At the rev-vdW-DF2 level, NbSTe [#160] shows a volume per atom of 23.5 Å3/atom.
According to DFT-PBEsol, NaInW2O8 [P2] has a volume per atom of 12.1 Å3/atom. Experiment gives NaInW2O8 (P2/c) a volume of 12.27 Å³/atom (diffraction).
At the DFT-PBEsol level, zirconium nitride (ZrN) [#194] (under uniaxial strain of -0.5% in the [0001] direction) (remark: without LO-TO splitting) shows a highest Γ-point phonon frequency of 466 cm-1.
At the PBE+D3(BJ) level, nickel phosphorus trisulfide (NiPS₃) [#12] (+0.5% (001) biaxial strain) shows a volume per atom of 17.8 Å3/atom.
At the DFT-HSE06 level, w-boron nitride [#186] shows a computed direct band gap of 9.888 eV. Measurements on BN (hexagonal (h-BN), P63/mmc) find a smallest direct gap of 6.4 eV (film, 300 K, photocurrent spectroscopy).
At the DFT-r2SCAN level, hexagonal PbPt shows a volume per atom of 22.4 Å3/atom. Experiment gives PbPt (P63/mmc) a volume of 21.49 Å³/atom (diffraction).
According to PBEsol+D3, ordered Mg₀.₅Cd₀.₂₅Zn₀.₂₅O [#6] has an average electron effective mass of 0.24 m_0.
According to DFT-HSE06, ZrO2 [P42/nmc] has a computed band-gap energy of 5.73 eV. As measured, it has a band gap of 5.8 eV (tetragonal).